First-principles data

DFT-HSE06 gives an I substitutional on Se (next to 1 Sb and 2 Y) in K2SbSe4Y (P2/m, no. 10) (on 1 of 16 sublattice sites) (remark: doubtful: the cells may differ in a second way, such as a distortion that only some of them made, so their differences needn't come from the stated change) a calculated widest gap near the Fermi level of 1.854 eV.

DFT-HSE06 gives a neutral Al vacancy defect (site 4 of 5) in Al5As2PSb2 (R3m, no. 160) (cell size N_atoms = 70) a calculated widest gap near the Fermi level of 0.970 eV, a calculated gap between filled and empty levels of 0.000 eV and a largest spin moment on one atom of 0.371 μB.

evGW0@PBEsol gives CaH6MgRu (F-43m, no. 216) a calculated widest gap near the Fermi level of 4.057 eV and a calculated gap between filled and empty levels of 4.057 eV.

DD-r²SCANH predicts that a Hg substitutional on B in BK2LiO3 (C2, no. 5) (on 1 of 4 sublattice sites) (remark: doubtful) has a calculated widest gap near the Fermi level of 4.936 eV.

In the lab, Cs4PbBr6 (R-3c) shows an optical gap of 3.6 eV (powder, 295 K, diffuse reflectance). DFT-PBEsol gives zero-dimensional perovskite tetracesium lead hexabromide a calculated widest gap near the Fermi level of 3.777 eV and a calculated gap between filled and empty levels of 3.777 eV.

DFT-r2SCAN predicts that GaO8RuSr4 (Cmmm, no. 65) (remark: not the ground state) has a calculated widest gap near the Fermi level of 1.033 eV and a calculated gap between filled and empty levels of 1.033 eV.

Experiment gives undoped InGaZnO4 (R-3m) a band gap of 3.5 eV (single crystal). DFT-PBEsol predicts that a vanadium substitutional on In in IGZO (R3m, no. 160) (on 1 of 4 sublattice sites) has a calculated widest gap near the Fermi level of 1.434 eV and a calculated gap between filled and empty levels of 0.000 eV.

DFT-r2SCAN gives an In substitutional on Cd in As4BeCdGe2 (I-4, no. 82) (on 1 of 5 sublattice sites) a calculated widest gap near the Fermi level of 0.601 eV and a calculated gap between filled and empty levels of 0.000 eV.

DFT (LDA) predicts that a neutral He interstitial defect in InNa3O8P2 (C2/m, no. 12) (cell size N_atoms = 42) has a calculated widest gap near the Fermi level of 3.566 eV and a calculated gap between filled and empty levels of 3.566 eV.

DFT-HSE06 predicts that a S substitutional on Te (site 1 of 3) in HgTe5Zn4 (I-4m2, no. 119) (on 1 of 25 sublattice sites) has a calculated widest gap near the Fermi level of 1.509 eV and a calculated gap between filled and empty levels of 1.509 eV.

Experimentally, undoped GeSe4Sr2 (Ama2) has a band gap of 2.0 eV (optical). DFT-HSE06 gives an I substitutional on Se (3-fold site) in γ-GeSe4Sr2 (on 1 of 16 sublattice sites) a calculated widest gap near the Fermi level of 1.276 eV, a calculated gap between filled and empty levels of 0.843 eV, a net spin moment of the cell of 1 μB and a largest spin moment on one atom of 0.228 μB.

TASK predicts that Mn4SnO8 (C2/m) (remark: not the ground state) has a calculated widest gap near the Fermi level of 0.810 eV and a calculated gap between filled and empty levels of 0.810 eV.

Measurements on undoped RuSi (P213) find a band gap of 0.31 eV (activated resistivity). DFT-HSE06 predicts that a Ni substitutional on Si in FeSi-type ruthenium monosilicide (on 1 of 16 sublattice sites) (remark: doubtful: the moment doesn't fit the electron count, so bands are partly filled on this k-mesh) has a calculated widest gap near the Fermi level of 0.296 eV, a calculated gap between filled and empty levels of 0.000 eV, a net spin moment of the cell of 1 μB and a largest spin moment on one atom of 1.234 μB.

DFT-HSE06 gives a Ta substitutional on Hf in F5GaHf (C2/c, no. 15) (on 1 of 4 sublattice sites) (remark: doubtful) a calculated widest gap near the Fermi level of 2.677 eV.

PBE0@PBE gives pyrite-type platinum diphosphide a calculated widest gap near the Fermi level of 2.219 eV and a calculated gap between filled and empty levels of 2.219 eV.

HSE03 predicts that a neutral In-on-Ga antisite defect in a sheet of GaInTe2 (cell size N_atoms = 36) has a calculated widest gap near the Fermi level of 1.941 eV and a calculated gap between filled and empty levels of 1.941 eV.

PBE0 predicts that a neutral S vacancy defect in calcium sulphate (I4_1/a, no. 88) (cell size N_atoms = 24) (remark: doubtful) has a calculated widest gap near the Fermi level of 3.268 eV.

DFT-HSE06 gives an Au substitutional on Mg in MgSe2TeZn2 (Imm2, no. 44) (on 1 of 5 sublattice sites) a calculated widest gap near the Fermi level of 0.965 eV, a calculated gap between filled and empty levels of 0.624 eV, a net spin moment of the cell of 1 μB and a largest spin moment on one atom of 0.205 μB.

HSEsol gives a neutral Se vacancy defect (site 2 of 6) in Pb6SSe6Sn (Cm, no. 8) (cell size N_atoms = 42) a calculated widest gap near the Fermi level of 0.446 eV and a calculated gap between filled and empty levels of 0.446 eV.

As measured, Al0.40Ga0.60As (alloy, F-43m) has a band gap of 1.92 eV (film, 296 K, band-edge photoluminescence peak energy, composition by AES). evGW0@PBEsol gives Al2As5Ga3 (Cm, no. 8) a calculated widest gap near the Fermi level of 1.659 eV and a calculated gap between filled and empty levels of 1.659 eV.

HISS gives a neutral La vacancy (6-fold site) in La4N2O3 (C2/m) (45-atom cell) (remark: doubtful) a calculated widest gap near the Fermi level of 1.873 eV.

r²SCAN+rVV10 predicts that a neutral Se vacancy in TlCuMnSe2 (I-4m2) (25-atom cell) (remark: not the ground state) has a calculated widest gap near the Fermi level of 0.315 eV and a calculated gap between filled and empty levels of 0.315 eV.

DD-r²SCANH predicts that a P substitutional on S in BrLuS (Pmmn, no. 59) (on 1 of 8 sublattice sites) (remark: doubtful) has a calculated widest gap near the Fermi level of 2.176 eV.

revPBE0 gives a neutral Ga-on-Sc antisite in ScInGa2N4 (C2/m) (32-atom cell) a calculated widest gap near the Fermi level of 3.303 eV and a calculated gap between filled and empty levels of 3.303 eV.